DFT results

1. trigonal In₂GaAlN₄ (No. 156), 40% unlike-species pairs, P3m1 ordering: HSE06@PBE theoretical band gap 1.54 eV
2. In3GaAl3Sb7 (R3m): MACE-MPA-0 (machine-learned potential) incompressibility 45 GPa
3. fluorite-type SnO2 (Fm-3m): PET-OMat-S (machine-learned potential) volume 11.4 Å³ per atom [lab value: SnO2 (P42/mnm): volume 11.92 Å³/atom (diffraction)]
4. orthorhombic Mg₂Cu (No. 70): LAK average DOS within approximately ±0.4 eV of the Fermi level 0.303 states/eV per atom
5. theta-aluminium oxide, +1.6% biaxial strain parallel to (001), zero out-of-plane strain: PBE mh* (harmonic average over directions) 4.761 m_e, strain-induced change in total energy 6.482 meV atom⁻¹, half-trace of the in-plane stress tensor (compression negative) 6.581 GPa
6. FeB-type YPt (No. 62), +2.4% uniaxial strain parallel to [001]: WC+SOC theoretical band gap 0.00 eV
7. trigonal ZrSiC₂ (No. 156): PBE volume 13.5 Å³ per atom
8. hexagonal Eu₄Ag₃InAs₄ (No. 187), at 1 gigapascals: RPBE largest on-site spin moment 7.142 μB
9. orthorhombic Mg₃HgSTe₃ (No. 25), +1% uniaxial strain parallel to [100]: PBEsol longest S–X distance (X = first-shell neighbor) 2.642 Å, mean lateral strain ε_lat -0.349 %
10. LiZn2InTe4 (I-42m), at 0.5 GPa: r²SCAN volume 30.3 Å³ per atom
11. trigonal PbSnP₂ (No. 156): RPBE+D3 E_f 0.03 eV per atom
12. orthorhombic YAl₃N₄ (No. 65): PBE (remark: doubtful) total (electronic + ionic) dielectric constant 54.8
13. tetragonal Cu₂NF (No. 115), biaxial ε∥ = +3%, (001) plane: PBE volume 12.6 Å³ per atom
14. GeTi2O6 (C222): rigid-ion Morse (force field) GH 18.59 GPa, E_VRH 52.45 GPa, Voigt-Reuss-Hill Poisson ratio ν_VRH 0.411, longitudinal acoustic velocity (polycrystalline average) 6.814 km s⁻¹, S-wave velocity of the polycrystalline material 2.654 km s⁻¹, Debye temperature ΘD from the average sound velocity 338.8 K
15. CuI (P4/nmm): optB88-vdW theoretical band gap 1.64 eV [lab value: CuI (sphalerite, F-43m): band gap 2.95 eV (298 K, direct)]
16. rhombohedral Ag₃BiS₃ (No. 161): PBE mh* (harmonic average over directions) 0.524 m_e
17. orthorhombic SrPdGa₃ (No. 63): LDA average DOS within approximately ±0.2 eV of the Fermi level 0.316 states/eV per atom
18. tetragonal SrBaZr₂O₆ (No. 123), uniaxially strained by +1.5% along [100], zero transverse strain: PBEsol strain-induced change in total energy 2.931 meV atom⁻¹, uniaxial stress (+ tensile, − compressive) 4.607 GPa
19. wurtzite cadmium selenide (No. 186), biaxial ε∥ = +0.8%, (0001) plane: PW91 volume 29.5 Å³ per atom [lab value: unstrained CdSe (P63mc): volume 28.05 Å³/atom (diffraction)]
20. orthorhombic MnFe₃Ni₃Co (No. 25), at 6 gigapascals: WC average DOS within approximately ±0.4 eV of the Fermi level 1.161 states/eV per atom, spin polarization near the Fermi level -30.62 %, largest on-site spin moment 2.815 μB
21. hexagonal ordered GaSe₀.₅S₀.₅ (No. 187): LDA (remark: doubtful: it includes the strain energy of another functional's geometry) E_f -0.62 eV per atom
22. simple cubic bismuth: TPSS C44 4.09 GPa
23. PbZnSSe (P3m1): GW (G₀W₀@PBE) theoretical minimum vertical band gap 2.223 eV
24. Ba2CaOsO6 (Fm-3m), +1% biaxial strain in the (111) plane: revTPSS (remark: not the ground state) net spin moment 0.20 μB/atom
25. Cd₃ICl₅, nanosheet: RPBE (remark: doubtful) ionization potential (IP) 7.05 eV
26. trigonal Hg₂Sb₂Te₅ (No. 156), 29% unlike-species pairs, P3m1 ordering: r²SCAN (remark: doubtful: it includes the strain energy of another functional's geometry) energy relative to the P3̄m1 ordering with 29% unlike pairs 39.18 meV atom⁻¹
27. beta-quartz silicon dioxide, biaxial ε∥ = +0.75%, (101̄0) plane: PBE volume 14.1 Å³ per atom [lab value: unstrained SiO2 (P6222): volume 13.23 Å³/atom (diffraction)]
28. trigonal CdHgZnS₃ (No. 156): PBE Debye temperature ΘD from the average sound velocity 219.3 K
29. HfZrO4 (P21/c), +3.38% shear strain between [001] and [010]: PBE mh* (harmonic average over directions) 1.894 m_e
30. tetragonal Fe₂IrNi₅ (No. 139), at 4 gigapascals: SevenNet-0 (machine-learned potential) volume 11.3 Å³ per atom
31. cubic HGaO₂ (No. 205): LDA (remark: doubtful: it includes the strain energy of another functional's geometry) E − E(Pmn21) 70.89 meV atom⁻¹
32. trigonal InAl₅As₆ (No. 156): AM05 (remark: doubtful) electron effective mass 0.33 m_e